RbNdO2 (R-3m): calculated and measured properties

Volume: calculated: r2SCAN 18.88 Å³/atom; PBEsol 17.93 Å³/atom; MS-B86bl 19.17 Å³/atom; MACE-MPA-0 (machine-learned potential) 19.45 Å³/atom; mBEEF 18.82 Å³/atom; SevenNet-l3i5 (machine-learned potential) 19.28 Å³/atom | expt.: 18.70 Å³/atom (diffraction)
Lattice constant a: calculated: PBEsol 3.581 Å | expt.: 3.638 Å (diffraction)
Lattice constant c: calculated: PBEsol 19.37 Å | expt.: 19.58 Å (diffraction)